Calculated properties

Q: What does rVV10 give for an isolated sheet of monoclinic HfSeTe (space group Cm) (1 layer)?
A: The formation energy is -0.9 eV per atom.

Q: What does GGA-PBEsol give for monoclinic Cs2KRbTe2Se4 (space group Cm)?
A: The formation energy is -0.8 eV per atom.

Task: estimate the GGA-PBEsol result for tetragonal Na4NpO5 (space group I4/m).
Answer: formation energy -2.2 eV per atom
Experimentally, it has a formation enthalpy of -2300 kJ/mol (298.15 K, solution calorimetry).

Q: What does HSE give for tetragonal IrRh4 (space group I4/m) (remark: doubtful: it includes the strain energy of another functional's geometry)?
A: The formation energy is 0.0 eV per atom.

Q: What does r²SCAN give for monoclinic Nb2TiSnS4Se4 (space group C2/m) (remark: doubtful: it includes the strain energy of another functional's geometry)?
A: The formation energy is -1.0 eV per atom.

Q: What does r²SCAN give for tetragonal MgMnSi (space group P4/nmm) (remark: doubtful)?
A: The formation energy is -0.2 eV per atom.

Task: estimate the GGA-PBEsol result for orthorhombic SrCa2Au (space group Pnma).
Answer: formation energy -0.4 eV per atom

Task: estimate the MACE-MPA-0 (machine-learned potential) result for tetragonal HfMoSi4 (space group P4/mmm).
Answer: formation energy -0.5 eV per atom

Task: estimate the BEEF-vdW result for trigonal Rb2KAt3 (space group P-3m1) (remark: doubtful: it includes the strain energy of another functional's geometry).
Answer: formation energy -1.6 eV per atom

Task: estimate the r2SCAN+SOC result for rhombohedral La2Y3 (space group R-3m).
Answer: formation energy 0.0 eV per atom

Task: estimate the TPSS result for hexagonal Zr3Pd2NiAl3 (space group P-62m) (remark: doubtful: it includes the strain energy of another functional's geometry).
Answer: formation energy -0.7 eV per atom

Task: estimate the WC result for monoclinic CsKLaBiSe4 (space group P2/m).
Answer: formation energy -1.3 eV per atom

Q: What does PET-OMat-S (machine-learned potential) give for tetragonal SrGaAlS4 (space group P4/nbm)?
A: The formation energy is -1.3 eV per atom.

Q: What does GGA-PBEsol give for rhombohedral In4AlAs3Sb2 (space group R3m)?
A: The formation energy is -0.1 eV per atom.

Task: estimate the r²SCAN result for orthorhombic Ru6TaMo5Ni4 (space group Fmm2).
Answer: formation energy 0.1 eV per atom

Q: What does HSE give for a sheet of Sn2Te3 (space group R-3m) (1 layer) (remark: doubtful: it includes the strain energy of another functional's geometry)?
A: The formation energy is -0.2 eV per atom.